{"compound": "manganese(II) chromite (MnCr₂O₄)", "space_group": "C2/m", "method": "GGA-PBEsol", "calculated E_g [eV]": 0.81, "experiment": "MnCr2O4 (Fd-3m): band gap = 2.5 eV (single crystal, 10 K, optical conductivity onset from reflectivity)"}
{"compound": "ordered Sn₀.₅Si₀.₅S₂", "space_group": "P3m1", "method": "PBE+D3(BJ)", "E_f [eV per atom]": -0.56}
{"compound": "ordered InP₀.₇₅As₀.₂₅", "space_group": "R3̄m", "method": "GFN1-xTB (tight binding)", "G_Hill [GPa]": 46.17, "E_VRH [GPa]": 119.6, "elastic constant C11 [GPa]": 159.7, "elastic constant C12 [GPa]": 48.88, "elastic constant C13 [GPa]": 83.54, "elastic constant C33 [GPa]": 124.0}
{"compound": "tellurium(I) iodide (TeI)", "system": "atomically thin sheet, isotropic in-plane strain of -0.75%", "method": "HSE06@PBE", "CBM depth below vacuum [eV]": 4.29}
{"compound": "ZrNbSe₂Te₂", "space_group": "P2/m", "method": "GGA-PBE", "average DOS within approximately ±0.2 eV of the Fermi level [states/eV per atom]": 0.572}
{"compound": "tetragonal strontium magnesium tungstate", "system": "(001)-plane biaxial strain: -3.6%", "method": "PBE0@PBE", "calculated E_g [eV]": 5.66, "experiment": "unstrained Sr2MgWO6 (I4/m): optical gap = 3.6 eV (onset of absorption, approximate)"}
{"compound": "PtIr3GeSi3", "space_group": "Pm", "system": "+2.4% uniaxial strain along [010]", "method": "GGA-PBEsol", "average volume per atom [Å3/atom]": 14.7}
{"compound": "ordered Cd₀.₅Hg₀.₅S", "space_group": "R3m", "method": "PBE0@PBE", "calculated lowest direct band-gap energy E_dir [eV]": 1.656}